DFT-PBEsol run on chalcopyrite CuAlTe₂, at 1 GPa finished: lowest optical phonon frequency at Γ (imaginary shown as negative) = 55.13 cm-1, lattice thermal conductivity at 300 K, averaged over x, y and z = 12.99 W/m·K, basal-plane (⊥ c) lattice thermal conductivity at T = 300 K = 13.13 W/m·K, κL,c(300 K) = 12.71 W/m·K, lattice thermal conductivity (κxx + κyy + κzz)/3 at 300 K with one isotope per element = 13.32 W/m·K [expt.: CuAlTe2 (I-42d) at ambient pressure: thermal conductivity 5.6 W/(m K) (300 K, less the electrons' part); CuAlTe2 (chalcopyrite, I-42d) at ambient pressure: thermal conductivity 0.032 W/(cm K)]
DFT-PBEsol run on Mg₂GaBiO₆ in R3, #146, -4.5% biaxial strain in the (10-10) plane finished: lowest optical phonon frequency at Γ (imaginary shown as negative) = 175.4 cm-1, orientationally averaged electronic relative permittivity εr,∞ = 5.087, mean long-wavelength refractive index = 2.255
GFN1-xTB (tight binding) run on VTiCN in R3m, #160, at 7.5 GPa finished: lowest optical phonon frequency at Γ (imaginary shown as negative) = 194.2 cm-1
DFT-r2SCAN run on Zn₃N₂ in P-3m1, #164 finished: lowest optical phonon frequency at Γ (imaginary shown as negative) = -122.0 cm-1
DFT-r2SCAN run on Ca₂AgO₆I in R3, #146, +3% uniaxial strain along [1-100] (remark: doubtful: this method may have relaxed the cell to another structure than the given one) finished: lowest optical phonon frequency at Γ (imaginary shown as negative) = 37.62 cm-1, orientationally averaged electronic relative permittivity εr,∞ = 3.770
PET-OMat-S (machine-learned potential) run on ZrPt₃Si₂ in P6/mmm, #191, on the lattice of ZrCo3Si2 finished: lowest optical phonon frequency at Γ (imaginary shown as negative) = -77.62 cm-1
DFT-r2SCAN run on Cs₂Rb₂NaAg₃S₄ in Fmm2, #42, on the lattice of Cs2Rb2K3NaS4 finished: lowest optical phonon frequency at Γ (imaginary shown as negative) = -41.68 cm-1, orientationally averaged electronic relative permittivity εr,∞ = 4.340, mean long-wavelength refractive index = 2.083
DFT-PBEsol run on SrAu₂SiS₃Se in P1, #1 finished: lowest optical phonon frequency at Γ (imaginary shown as negative) = 27.76 cm-1
SevenNet-0 (machine-learned potential) run on MgLaCu₂Zn₂ in P-3m1, #164 finished: lowest optical phonon frequency at Γ (imaginary shown as negative) = 69.86 cm-1
HSE06+D3 run on PdS2Cl6 in P-1, at 4 GPa finished: lowest optical phonon frequency at Γ (imaginary shown as negative) = 63.15 cm-1
DFT-PBEsol run on Ba₂LaTaO₆ in R-3, #148 finished: lowest optical phonon frequency at Γ (imaginary shown as negative) = 31.53 cm-1, orientationally averaged electronic relative permittivity εr,∞ = 4.734, mean long-wavelength refractive index = 2.176, extraordinary minus ordinary refractive index = -0.032
PET-OMat-S (machine-learned potential) run on HfGeO₄ in Pmmm, #47 finished: lowest optical phonon frequency at Γ (imaginary shown as negative) = 59.06 cm-1, lattice thermal conductivity at 300 K, averaged over x, y and z = 8.190 W/m·K, lattice thermal conductivity (κxx + κyy + κzz)/3 at 300 K with one isotope per element = 8.242 W/m·K
r2SCAN+D3(BJ) run on VBiO₅ in C2/c, #15 finished: lowest optical phonon frequency at Γ (imaginary shown as negative) = 32.73 cm-1, orientationally averaged electronic relative permittivity εr,∞ = 4.620, mean long-wavelength refractive index = 2.150
BLYP run on NiAgIn₄ in P4/mmm, #123 finished: lowest optical phonon frequency at Γ (imaginary shown as negative) = 47.99 cm-1
DFT-r2SCAN run on KRbBi₂S₄ in C2, #5 finished: lowest optical phonon frequency at Γ (imaginary shown as negative) = 47.11 cm-1
DFT-PBEsol run on SeO₃ in Pnna, #52 finished: lowest optical phonon frequency at Γ (imaginary shown as negative) = 73.81 cm-1
DFT-HSE06 run on SnGeSi in P3m1, #156 finished: lowest optical phonon frequency at Γ (imaginary shown as negative) = 49.00 cm-1
DFT-r2SCAN run on ordered Cd₀.₂₅Zn₀.₇₅O in P-4m2, #115, -1% uniaxial strain along [001] finished: lowest optical phonon frequency at Γ (imaginary shown as negative) = 65.08 cm-1
DFT-PBEsol run on BaSbBi in Cmmm, #65, at 4.5 GPa finished: lowest optical phonon frequency at Γ (imaginary shown as negative) = -57.89 cm-1
DFT-r2SCAN run on KCaBiI₆ in P312, #149, +0.8% biaxial strain in the (0001) plane finished: lowest optical phonon frequency at Γ (imaginary shown as negative) = 19.26 cm-1, orientationally averaged electronic relative permittivity εr,∞ = 3.845, mean long-wavelength refractive index = 1.961, extraordinary minus ordinary refractive index = -0.127
DFT-PBEsol run on SrCa₂Sb₂ in P-3m1, #164 finished: lowest optical phonon frequency at Γ (imaginary shown as negative) = 74.47 cm-1, orientationally averaged electronic relative permittivity εr,∞ = 8.288, mean long-wavelength refractive index = 2.879
DFT-PBEsol run on BeAg₂SnTe₄ in I-42m, #121, +2.25% shear strain between [100] and [001] finished: lowest optical phonon frequency at Γ (imaginary shown as negative) = 37.10 cm-1
DFT-r2SCAN run on HgGaAlS₃Se in P1, #1, -3% biaxial strain in the (010) plane finished: lowest optical phonon frequency at Γ (imaginary shown as negative) = 49.93 cm-1, orientationally averaged electronic relative permittivity εr,∞ = 6.157, mean long-wavelength refractive index = 2.481
DFT-PBEsol run on ordered AlAs₀.₂Sb₀.₈ in R3m, #160, -2.4% biaxial strain in the (0001) plane finished: lowest optical phonon frequency at Γ (imaginary shown as negative) = 35.99 cm-1, lattice thermal conductivity at 300 K, averaged over x, y and z = 23.24 W/m·K, basal-plane (⊥ c) lattice thermal conductivity at T = 300 K = 24.46 W/m·K, lattice thermal conductivity (κxx + κyy + κzz)/3 at 300 K with one isotope per element = 23.57 W/m·K